BaCdSn2F8 (P2/m) was studied in r²SCAN+rVV10, where its volume equals 16.4 Å^3/atom. Gd2RhGa4Ge2 (I4/mmm) was studied in r2SCAN meta-GGA, where its volume equals 19.5 Å^3/atom. C40H24CuN6O6 (P-1) was studied in r²SCAN+rVV10, where its volume equals 10.5 Å^3/atom. Within r2SCAN meta-GGA, LaNi2Al3 (Cmcm) is found to have a volume of 16.8 Å^3/atom. In the lab, it shows a volume of 17.06 Å³/atom (diffraction). Within r2SCAN meta-GGA, BaNiGe (Pnma) is found to have a volume of 25.2 Å^3/atom. In experiments on BaNiGe (Pnma), the volume is 25.03 Å³/atom (293 K, diffraction). Rb2Sn(IO3)6 (R-3) was studied in r2SCAN meta-GGA, where its volume equals 16.4 Å^3/atom. Within r2SCAN meta-GGA, Mn2Co4GaSi (R-3m) is found to have a volume of 11.1 Å^3/atom. Nb6C5O (C2/m) was studied in r2SCAN meta-GGA, where its volume equals 11.3 Å^3/atom. Within r2SCAN meta-GGA, YCm3(PO4)4 (Cm) is found to have a volume of 12.7 Å^3/atom. Within r2SCAN meta-GGA, Ir5Ga2Si (Pbam) is found to have a volume of 13.8 Å^3/atom. Cd3MnTe4 (Pmm2) was studied in r²SCAN+rVV10, where its volume equals 33.6 Å^3/atom. Within r2SCAN meta-GGA, LaMgPbH (P4/nmm) is found to have a volume of 21.9 Å^3/atom. Within r2SCAN meta-GGA, Sc2Pt4Si3 (Cmce) is found to have a volume of 15.7 Å^3/atom. CsBiIn2I6 (R3) was studied in r²SCAN+rVV10, where its volume equals 47.1 Å^3/atom. Within r²SCAN+U, Ba3SrY8Cu4O20 (Pm) is found to have a volume of 13.6 Å^3/atom. Within r2SCAN meta-GGA, LaAgZn2 (F-43m) is found to have a volume of 21.1 Å^3/atom. CaPt2Zn4 (P4_2/mnm) was studied in r2SCAN meta-GGA, where its volume equals 16.9 Å^3/atom. Within r²SCAN+rVV10, Pb2AuUS5 (Cmc2_1) is found to have a volume of 24.2 Å^3/atom. Within r2SCAN meta-GGA, Sc3Rh4Ga2 (P-3m1) is found to have a volume of 15.6 Å^3/atom. Within r²SCAN+rVV10, La3Y2ScTe6 (C2/m) is found to have a volume of 30.6 Å^3/atom. Within r²SCAN+U, MgNiCrO(PO4)2 (Pnma) is found to have a volume of 11.2 Å^3/atom. CoPd2Pt (P4/mmm) was studied in r2SCAN meta-GGA, where its volume equals 14.1 Å^3/atom. Within r2SCAN meta-GGA, Sr2InSnO6 (P2_1/c) is found to have a volume of 13.8 Å^3/atom. Within r2SCAN meta-GGA, MgNi2Al9 (I4_1/amd) is found to have a volume of 15.6 Å^3/atom.